Within r²SCAN, MnInSi (manganese indium silicide) (No. 139) is found to have a largest atom-resolved magnetic moment of 2.74 μB, a μ_0M_s of 0.00 T, an abs((N_↑ − N_↓)/(N_↑ + N_↓)) at EF of 0.00 % and an energy gain of the FM state over the most stable alternative spin configuration of -52 meV per magnetic atom.

Within r²SCAN, CaMn₄O₈ (calcium manganese oxide) (No. 2) is found to have a largest atom-resolved magnetic moment of 3.18 μB, a μ_0M_s of 0.00 T and an energy gain of the FM state over the most stable alternative spin configuration of -57 meV per magnetic atom.

MnFe₄Ga intermetallic (No. 2) was studied in r²SCAN, where its largest atom-resolved magnetic moment equals 3.44 μB, its μ_0M_s equals 2.16 T, its abs((N_↑ − N_↓)/(N_↑ + N_↓)) at EF equals 41 % and its energy gain of the FM state over the most stable alternative spin configuration equals 58 meV per magnetic atom.

Within r2SCAN+rVV10, Ag₁₆FeHg₈S₂₄Se₈Sn₇ (No. 8) (remark: the magnetic order is undecided) is found to have a largest atom-resolved magnetic moment of 3.43 μB, a μ_0M_s of 0.03 T, an abs((N_↑ − N_↓)/(N_↑ + N_↓)) at EF of 77 % and an energy gain of the FM state over the most stable alternative spin configuration of 1 meV per magnetic atom.

MnO₅₆P₁₆W₇ (No. 2) was studied in r2SCAN+U (remark: the magnetic order is undecided), where its largest atom-resolved magnetic moment equals 4.18 μB, its μ_0M_s equals 0.19 T and its energy gain of the FM state over the most stable alternative spin configuration equals 0.0 meV per magnetic atom.

In the lab, MnPd3 (tetragonal, I4/mmm) shows an ordered moment of 4.1 μB (for Mn, 77 K). Within r²SCAN, L12 MnPd3 (Pm-3m) (remark: the magnetic order is undecided) is found to have a largest atom-resolved magnetic moment of 4.18 μB, a μ_0M_s of 0.00 T, an abs((N_↑ − N_↓)/(N_↑ + N_↓)) at EF of 0.00 % and an energy gain of the FM state over the most stable alternative spin configuration of -4 meV per magnetic atom.

EuSbO4 (P21/c) was studied in r2SCAN+rVV10 (remark: the magnetic order is undecided), where its largest atom-resolved magnetic moment equals 5.94 μB, its μ_0M_s equals 0.91 T and its energy gain of the FM state over the most stable alternative spin configuration equals 0.0 meV per magnetic atom.

FeIrO₄ (iron iridium oxide) (No. 65) was studied in r²SCAN, where its largest atom-resolved magnetic moment equals 3.72 μB, its μ_0M_s equals 0.58 T, its abs((N_↑ − N_↓)/(N_↑ + N_↓)) at EF equals 29 % and its energy gain of the FM state over the most stable alternative spin configuration equals 5 meV per magnetic atom.

Within HSE06, Ca₃MgV₁₂O₃₂ (calcium magnesium vanadium oxide) (No. 12) (remark: the magnetic order is undecided) is found to have a largest atom-resolved magnetic moment of 0.77 μB, a μ_0M_s of 0.07 T and an energy gain of the FM state over the most stable alternative spin configuration of 0.0 meV per magnetic atom.

2H-TaTe₂ (No. 194) was studied in rev-vdW-DF2 (remark: the magnetic order is undecided), where its largest atom-resolved magnetic moment equals 0.13 μB, its μ_0M_s equals 0.03 T, its abs((N_↑ − N_↓)/(N_↑ + N_↓)) at EF equals 9 % and its energy gain of the FM state over the most stable alternative spin configuration equals 1 meV per magnetic atom.

Within r2SCAN0, Zn₈ScTi₇F₄₈ (zinc scandium titanium fluoride) (No. 148) (remark: the magnetic order is undecided) is found to have a largest atom-resolved magnetic moment of 0.12 μB and a μ_0M_s of 0.01 T.

Within r²SCAN, Y₃Zr₂N₄ (yttrium zirconium nitride) (No. 164) is found to have a largest atom-resolved magnetic moment of 0.12 μB, a μ_0M_s of 0.00 T and an abs((N_↑ − N_↓)/(N_↑ + N_↓)) at EF of 0.00 %.

HfFeSi (hafnium iron silicide) (No. 62) was studied in r²SCAN, where its largest atom-resolved magnetic moment equals 2.24 μB, its μ_0M_s equals 0.52 T and its abs((N_↑ − N_↓)/(N_↑ + N_↓)) at EF equals 70 %.

As measured, Gd2O7Sn2 (Fd-3m) has an ordered moment of 6 μB (pyrochlore, for Gd, 0.1 K, powder neutron diffraction). Within r²SCAN, pyrochlore Gd₂O₇Sn₂ is found to have a largest atom-resolved magnetic moment of 6.85 μB, a μ_0M_s of 0.00 T and an energy gain of the FM state over the most stable alternative spin configuration of -3 meV per magnetic atom.

When Co (Im-3m) is measured, the ordered moment is 1.7 μB (film, for Co). When Co (bcc, Im-3m) is measured, the saturation magnetisation is 0.901 T (1.1 nm film on GaAs(001)). bcc Co was studied in r²SCAN, where its largest atom-resolved magnetic moment equals 2.03 μB, its μ_0M_s equals 2.04 T, its abs((N_↑ − N_↓)/(N_↑ + N_↓)) at EF equals 71 % and its energy gain of the FM state over the most stable alternative spin configuration equals 322 meV per magnetic atom.

Within r2SCAN+rVV10, Li₈NbO₆ (lithium niobium oxide) (No. 2) is found to have a largest atom-resolved magnetic moment of 0.45 μB, a μ_0M_s of 0.00 T and an energy gain of the FM state over the most stable alternative spin configuration of -5 meV per magnetic atom.

Within r²SCAN, Fe2Co2Al7 (I4/mmm) (remark: the magnetic order is undecided) is found to have a largest atom-resolved magnetic moment of 0.86 μB, a μ_0M_s of 0.00 T, an abs((N_↑ − N_↓)/(N_↑ + N_↓)) at EF of 0.00 % and an energy gain of the FM state over the most stable alternative spin configuration of -2 meV per magnetic atom.

FeNi₁₂Ge₃ (iron nickel germanide) (No. 229) was studied in r²SCAN, where its largest atom-resolved magnetic moment equals 3.29 μB, its μ_0M_s equals 0.46 T, its abs((N_↑ − N_↓)/(N_↑ + N_↓)) at EF equals 61 % and its energy gain of the FM state over the most stable alternative spin configuration equals 121 meV per magnetic atom.

Within r2SCAN+rVV10, Cd₁₆Mg₇Se₃₂VZn₈ (No. 1) (remark: the magnetic order is undecided) is found to have a largest atom-resolved magnetic moment of 2.39 μB, a μ_0M_s of 0.02 T and an energy gain of the FM state over the most stable alternative spin configuration of 0.0 meV per magnetic atom.

Within HSE06+D3, Sc₁₅In₁₆TiS₄₈ (scandium indium titanium sulfide) (No. 1) (remark: the magnetic order is undecided) is found to have a largest atom-resolved magnetic moment of 0.80 μB and a μ_0M_s of 0.01 T.

CdMnSnO4 (Imma) was studied in HSE06, where its largest atom-resolved magnetic moment equals 4.24 μB, its μ_0M_s equals 0.00 T and its energy gain of the FM state over the most stable alternative spin configuration equals -11 meV per magnetic atom.

Y24Al7RuO48 (P1) was studied in r²SCAN, where its largest atom-resolved magnetic moment equals 1.48 μB and its μ_0M_s equals 0.03 T.

Within r²SCAN, Sc₇Ga₂Te₂ (scandium gallium telluride) (No. 44) is found to have a largest atom-resolved magnetic moment of 0.32 μB, a μ_0M_s of 0.00 T, an abs((N_↑ − N_↓)/(N_↑ + N_↓)) at EF of 0.00 % and an energy gain of the FM state over the most stable alternative spin configuration of -9 meV per magnetic atom.

Within r2SCAN+U+rVV10, CrOF (Pmn21) is found to have a largest atom-resolved magnetic moment of 2.31 μB, a μ_0M_s of 0.00 T and an energy gain of the FM state over the most stable alternative spin configuration of -10 meV per magnetic atom.